Within r²SCAN, matlockite-type SrClF (No. 129) is found to have a calculated band-gap energy of 6.52 eV. Within HSE, KZn4(BO3)3 (P2/c) is found to have a calculated band-gap energy of 4.70 eV. Within revTPSS, orthorhombic perovskite ZrSrO3 (No. 62) is found to have a lattice constant a of 5.850 angstrom, a lattice constant b of 8.223 angstrom and a unit-cell parameter c of 5.804 angstrom. In the lab, it shows a = 5.817, b = 8.205, c = 5.796 Å (quoted experiment, on the paper's own axes). L12 Rh3Ti was studied in PBE0, where its lattice constant a equals 3.803 angstrom. When it is measured, a = 3.845 Å (AuCu3 type).